Calculated properties

With WC, we obtain for the mercury zinc sulfide HgZnS2 (P63mc) (+2.4% [11-20] uniaxial strain) (remark: without LO-TO splitting) a top zone-centre optical mode of 336 cm-1. With SevenNet-l3i5 (machine-learned potential), we obtain for Ge7Sn (P3m1) (under biaxial strain of +1.5% in the (0001) plane) (remark: without LO-TO splitting) a top zone-centre optical mode of 222 cm-1. As measured, Ge0.875Sn0.125 (alloy, diamond cubic, biaxially strained, Fd-3m) has a highest zone-centre phonon of 291.1 cm⁻¹ (film, 300 K, Raman spectroscopy).